Computed values

compound, space group, case, method, remark, result, experiment
GdInO3, Pnma, -, r2SCAN, -, D_calc 8.05 g cm⁻³; decomposition energy ΔE_d (compound minus competing phases) 26 meV/atom; cohesive energy (E_coh) 5.75 eV per atom, -
scheelite-type LiMo2O8Sm, #82, -, r2SCAN, 4f levels left out, calculated band-gap energy 3.7 eV, -
BaCuLaS3, #62, "temperature: 300, mass of: Ba, mass: 87.6", "Boltzmann equation in r2SCAN, with Ba's mass set to 87.6", -, "wave-like tunneling fraction of the lattice thermal conductivity at 300 K from the Boltzmann transport equation in r2SCAN with the mass of one element altered 11.58 %; four-phonon scattering fraction for heat-carrying modes at 300 K from the Boltzmann transport equation with r2SCAN and an altered atomic mass for one element 5.7 %; phonon mean free path at 50% cumulative lattice thermal conductivity at 300 K (BTE, r2SCAN, one element's mass changed) 29.3 nm; BTE-calculated LTC along the a axis at 300 K using r2SCAN with one element assigned a different mass 1.96 W/(m K); b-axis lattice thermal conductivity at 300 K (BTE, r2SCAN) with the atomic mass of one element changed 2.33 W/(m K); κ_ph ∥ c (300 K, phonon BTE, DFT-r2SCAN, modified mass for one element) 1.71 W/(m K)", -
RbMoBr3Cl3, Cm, -, r2SCAN+U+rVV10, -, D_calc 3.46 g cm⁻³; decomposition energy ΔE_d (compound minus competing phases) 127 meV/atom, -
zeta-Nb2O5, -, -, r2SCAN, -, "phononic thermal conductivity κ_ph parallel to the crystallographic a axis at 300 K from the BTE at the r2SCAN level 6.76 W/(m K); phonon thermal conductivity along b at 300 K from r²SCAN Boltzmann transport calculations 7.35 W/(m K); κ_ph ∥ c (300 K, BTE, r2SCAN) 7.67 W/(m K); MFP below which phonons contribute 50% of κ_lat at 300 K (r²SCAN, BTE) 31.0 nm; average lattice thermal conductivity κ_L at 300 K without isotope scattering (Boltzmann transport equation, r2SCAN) 7.06 W/(m K); τ_4ph⁻¹/τ_tot⁻¹ for heat-carrying modes (r2SCAN-BTE, T = 300 K) 5.0 %", "Nb2O5 (amorphous): thermal conductivity 1 W/(m K) (film, 298 K, before heating, picosecond thermoreflectance)"
Hf2O5Se2Y2, #139, -, r2SCAN, -, D_calc 6.77 g cm⁻³; decomposition energy ΔE_d (compound minus competing phases) 35 meV/atom; cohesive energy (E_coh) 6.97 eV per atom, -
Hf4MgN5, #12, -, r2SCAN, -, 300 K resistivity of 8-nm-wide square nanowires calculated with the r²SCAN functional 28.3 uOhm cm, -
KP3Zn4, #166, -, r2SCAN, -, D_calc 4.11 g cm⁻³; decomposition energy ΔE_d (compound minus competing phases) -8 meV/atom; cohesive energy (E_coh) 2.52 eV per atom, -
CaGeTe2, R-3m, "wavelength: 940, thickness: 800, diameter: 10, bias: 2.8, gap: HSE06, bands: hse06", "a photodiode's simulation (drift-diffusion, with HSE06's gap and carriers and r2SCAN+rVV10's spectrum)", "for evenly absorbed light, since the calculation absorbs none", photodiode f_3dB 7.59 GHz; saturation current density J_sat 13741.1 A/cm², -
Co5Ga2Mn, #123, -, r2SCAN, -, shear elastic modulus 95 GPa; E-modulus 243 GPa, -
antifluorite K2O, -, -, r2SCAN, -, magnetic moment per atom 0.0 μ_B/atom, -
Cs4FeMo3O12, #9, -, r2SCAN+U, -, D_calc 4.24 g cm⁻³; decomposition energy ΔE_d (compound minus competing phases) 7 meV/atom, -
α-MoNiO4, #12, -, Boltzmann equation in r2SCAN+U, -, off-diagonal share of the phonon thermal conductivity at 300 K in an r2SCAN+U BTE calculation 9.00 %; average phonon linewidth-to-frequency ratio at 300 K from the Boltzmann transport equation with r2SCAN+U 2.10 %, -
O6Pb2SbY, #225, -, r2SCAN, -, formation energy from the elements -2.0 eV per atom, -
Ca3PbS4, #47, -, r2SCAN, -, electronic part of the relative permittivity at the r²SCAN level 6.08, -
Nb3Pd, #65, "wavelength: 555, thickness: 200", "PBEsol, for the best-conducting or the mean polarisation", -, lowest plasmon energy for the electric field along the most conductive direction or averaged over directions 11.99 eV, -
triclinic La2O9W2, -, -, HSE06, -, "lattice contribution to the a-axis thermal conductivity at 300 K (HSE06 + BTE) 2.16 W/(m K); BTE-calculated LTC along the b axis at 300 K using HSE06 1.74 W/(m K); κ_L along c at 300 K (HSE06, phonon BTE) 1.88 W/(m K); MFP below which phonons contribute 50% of κ_lat at 300 K (HSE06, BTE) 13.3 nm; average isotopically pure lattice thermal conductivity at 300 K (BTE, HSE06) 1.96 W/(m K); relative contribution of four-phonon processes to the scattering of heat-carrying modes at 300 K, from the Boltzmann transport equation with HSE06 6.0 %", -
LiO4SiY, #14, -, HSE06, -, BTE-calculated κ_latt in the direction of easiest heat flow at 300 K (DFT-HSE06) 7.77 W/(m K), -
AgNd2Rh, #11, -, r2SCAN, -, shear elastic modulus 17 GPa; E-modulus 48 GPa, -
AgAlCd2Se4, #121, -, r2SCAN, -, D_calc 5.25 g cm⁻³; decomposition energy ΔE_d (compound minus competing phases) -1 meV/atom; cohesive energy (E_coh) 3.09 eV per atom, -
Co3Fe5, #229, -, "Meep, on r2SCAN", -, wire grid polarizer contrast ratio at 365 nm 36.1 dB; wire-grid polarizer transmittance at 365 nm 66 %, -
BBaF5, #11, -, r2SCAN, -, atomic volume 14 Å³ per atom, -
CdP2Si, #122, "carriers: holes, per-atom: 0.1", r2SCAN, -, "superconducting critical temperature T_c at a hole concentration of 0.1 per atom in r2SCAN 1.7 K; anisotropic T_c at a doping of 0.1 holes per atom (r2SCAN) 2.0 K; electron-phonon coupling strength calculated with r2SCAN at a hole concentration of 0.1 per atom 0.48; Allen–Dynes log-average phonon frequency (0.1 holes/atom, r2SCAN) 18.6 meV", -
BFeO4Pb, #62, -, r2SCAN+U, -, atomic volume 13 Å³ per atom, volume 12.43 Å³/atom (diffraction)